* ZrSSe, sheet: r2SCAN computed bandgap 1.1 eV
* Zn2CdHgS4 (P-42m): Stillinger-Weber (force field) (remark: without LO-TO splitting) highest-frequency Γ mode without LO–TO splitting 445 cm^-1
* In2SrAs2 (P6_3/mmc, hexagonal), [11-20] axis strained by -3.6%, remaining dimensions unchanged: PBEsol minimum optical phonon frequency ω_min at the Γ point (imaginary modes negative) 28.82 cm^-1
* Pt2Ni2SiGe3 (Pm), -1% biaxial strain in the (001) plane: PBEsol N(E) within ~0.2 eV of EF 0.358 states/eV per atom, energy difference ΔE with respect to the unstrained lattice 2.224 meV atom⁻¹, average in-plane normal stress (+ tensile, − compressive) -2.416 GPa
* SnVS4 (P2/m, monoclinic): r2SCAN N(E) within ~0.2 eV of EF 0.457 states/eV per atom, spin polarization ratio near the Fermi energy 73.90 %, largest atomic spin magnetic moment 1.203 Bohr magnetons
* Hg2SeTe (R3m, rhombohedral): PBEsol volume per atom 32 Å³/atom
* InLi2La (Fm-3m, cubic), at 2 GPa: PBE minimum optical phonon frequency ω_min at the Γ point (imaginary modes negative) 109.8 cm^-1
* NaCl-type lithium bromide: PBEsol volume per atom 20 Å³/atom; vs expt.: volume 20.81 Å³/atom (diffraction)
* PbBeSeS (Pmm2, orthorhombic): SevenNet-l3i5 (machine-learned potential) formation enthalpy -0.6 eV atom⁻¹
* NaHNb2O6 (R3, rhombohedral): LDA (remark: doubtful) harmonic mean of the directional hole effective masses 8.001 m_0
* Ca6PAs3 (R-3m, rhombohedral): PET-MAD-S 1.6 (machine-learned potential) C44 23.00 GPa
* 4H-silicon carbide, [0001] axis strained by +1%, remaining dimensions unchanged: PBEsol energy difference ΔE with respect to the unstrained lattice 1.636 meV atom⁻¹, σ (uniaxial, tension positive) 5.349 GPa
* InGaSb2 (P3m1), -3% uniaxial strain along [11-20]: PET-OMAD-S (machine-learned potential) volume per atom 31 Å³/atom
* SnSi2Ge3 (P3m1, trigonal): PET-OMat-S (machine-learned potential) C44 35.00 GPa, Hill-averaged Poisson ratio 0.231, Vickers hardness (empirical model) 5.867 GPa, polycrystalline longitudinal sound velocity 4.995 km s⁻¹, aggregate shear-wave velocity VS 2.956 km s⁻¹, Debye temperature ΘD from the average sound velocity 335.9 K
* Ge3N2O3 (Cmc2_1, orthorhombic): PBE volume per atom 11 Å³/atom
* Co3Pd2Si10 (R-3m, rhombohedral): PBEsol formation enthalpy -0.5 eV atom⁻¹